Computed values

Q: What does DFT-PBE give for BaMn2Sb2 [I4/mmm, no. 139]?
A: The a-axis lattice constant is 4.381 angstrom and the unit cell dimension c is 14.120 angstrom.
Measurements on it find a = 4.39, c = 14.28 Å (single crystal, 6 K, single-crystal neutron diffraction).

Q: What does vdW-DF3-opt2 give for ClMoNa3O4 [P4/nmm, no. 129]?
A: The a-axis lattice constant is 7.469 angstrom and the unit cell dimension c is 5.306 angstrom.
In the lab, it shows a = 7.494, c = 5.341 Å (296 K, diffraction).

Q: What does DFT (r2SCAN) give for Pt3Ta [P21/m, no. 11]?
A: The a-axis lattice constant is 4.892 angstrom, the lattice constant b is 5.560 angstrom and the ∠(a, c) is 100.61 degrees.

Q: What does r²SCAN+D4 give for Cs2P2Se6Sn [P21/c, no. 14]?
A: The a-axis lattice constant is 10.136 angstrom, the lattice constant b is 12.876 angstrom, the unit cell dimension c is 11.361 angstrom and the ∠(a, c) is 94.36 degrees.

Q: What does optB86b-vdW give for Bi2CaMg2 [P-3m1, no. 164]?
A: The a-axis lattice constant is 4.748 angstrom and the unit cell dimension c is 7.624 angstrom.
Experimentally, Bi2CaMg2 (P-3m1) has a = 4.73, c = 7.68 Å (Al2CaSi2 type, X-ray diffraction).

Task: estimate the rVV10 result for brannerite-type magnesium metavanadate.
Answer: a-axis lattice constant 9.472 angstrom, lattice constant b 3.456 angstrom, unit cell dimension c 6.858 angstrom and ∠(a, c) 112.24 degrees
In experiments on MgV2O6 (C2/m), a = 9.28, b = 3.501, c = 6.731 Å (powder, X-ray diffraction, on the paper's own axes).

Task: estimate the B3LYP result for AlI3 [P21/c] (remark: it relaxed far from the starting structure).
Answer: a-axis lattice constant 14.243 angstrom, lattice constant b 10.312 angstrom, unit cell dimension c 19.012 angstrom and ∠(a, c) 111.42 degrees

Task: estimate the DFT-PBEsol result for spinel cadmium selenochromite.
Answer: a-axis lattice constant 10.676 angstrom
As measured, CdCr2Se4 (Fd-3m) has a = 10.745 Å (spinel).

Q: What does OFR2 give for Pd2Al [Pnma]?
A: The a-axis lattice constant is 5.396 angstrom, the lattice constant b is 4.051 angstrom and the unit cell dimension c is 7.781 angstrom.

Q: What does r²SCAN+D3 give for cubanite (CuFe2S3) (remark: D3 may have made this false)?
A: The a-axis lattice constant is 6.177 angstrom, the lattice constant b is 10.947 angstrom and the unit cell dimension c is 6.383 angstrom.
In the lab, it shows a = 6.23, b = 11.12, c = 6.46 Å (diffraction, on the paper's own axes).

Q: What does DFT (LDA) give for zinc selenite [Pbca, no. 61]?
A: The a-axis lattice constant is 6.080 angstrom, the lattice constant b is 11.854 angstrom and the unit cell dimension c is 7.018 angstrom.
Experiment gives ZnSeO3 (Pbca) a = 6.225, b = 11.976, c = 7.188 Å (diffraction, on the paper's own axes).

Task: estimate the MS2 result for hexagonal chromium disilicide.
Answer: a-axis lattice constant 4.378 angstrom and unit cell dimension c 6.294 angstrom
In the lab, CrSi2 (P6222) shows a = 4.422 Å.

Task: estimate the HSE06+D3 result for Ga3Ge2O10Pr3S3 [P-62c, no. 190].
Answer: a-axis lattice constant 10.009 angstrom and unit cell dimension c 7.345 angstrom

Task: estimate the HSE06+D3 result for dipotassium magnesium dicarbonate [R-3m, no. 166].
Answer: a-axis lattice constant 5.120 angstrom and unit cell dimension c 17.044 angstrom
Measurements on it find a = 5.154, c = 17.288 Å (single crystal, synchrotron single-crystal XRD).

Task: estimate the PBE+D3 result for orthorhombic Sb2Se3 [Pnma].
Answer: a-axis lattice constant 11.665 angstrom, lattice constant b 3.989 angstrom and unit cell dimension c 11.360 angstrom
In the lab, Sb2Se3 (Pnma) shows a = 11.77, b = 3.962, c = 11.62 Å (diffraction, on the paper's own axes).

Task: estimate the DFT-PBE result for PrPt [Pnma, no. 62].
Answer: a-axis lattice constant 7.450 angstrom, lattice constant b 4.633 angstrom and unit cell dimension c 5.788 angstrom

Q: What does DFT-PBEsol give for caesium iodate [R3m, no. 160]?
A: The a-axis lattice constant is 6.517 angstrom and the unit cell dimension c is 8.021 angstrom.
Measurements on it find a = 6.605 Å.

Task: estimate the vdW-DF-cx result for cubic disodium sulfide.
Answer: a-axis lattice constant 6.565 angstrom
When it is measured, a = 6.539 Å (antifluorite).

Q: What does B3LYP give for BiO12P3Pb3 [Cc, no. 9]?
A: The a-axis lattice constant is 10.628 angstrom, the lattice constant b is 15.005 angstrom, the unit cell dimension c is 9.186 angstrom and the ∠(a, c) is 125.29 degrees.

Task: estimate the DFT-PBEsol result for ceria (CeO2) [Fm-3m].
Answer: a-axis lattice constant 5.401 angstrom
When it is measured, a = 5.41 Å (295 K, diffraction).

Task: estimate the DFT (LDA) result for tetradymite-type Sb2SeTe2.
Answer: a-axis lattice constant 4.156 angstrom and unit cell dimension c 29.072 angstrom
When Sb2SeTe2 (R-3m) is measured, a = 4.178, c = 29.896 Å (rhombohedral tetradymite, 300 K, hexagonal setting, powder XRD).

Task: estimate the HSE06+D3 result for samarium(III) oxide [C2/m, no. 12].
Answer: a-axis lattice constant 14.021 angstrom, lattice constant b 3.589 angstrom, unit cell dimension c 8.765 angstrom and ∠(a, c) 99.67 degrees
When it is measured, a = 14.16, b = 3.621, c = 8.84 Å (powder X-ray diffraction, on the paper's own axes).

Task: estimate the DFT-PBEsol result for isoferroplatinum (FePt3).
Answer: a-axis lattice constant 3.852 angstrom
Measurements on it find a = 3.866 Å (X-ray powder diffraction).

Task: estimate the PBE+D3 result for caesium manganese bromide [P63/mmc, no. 194].
Answer: a-axis lattice constant 7.620 angstrom and unit cell dimension c 6.381 angstrom
Experiment gives it a = 7.618 Å (CsNiCl3 type).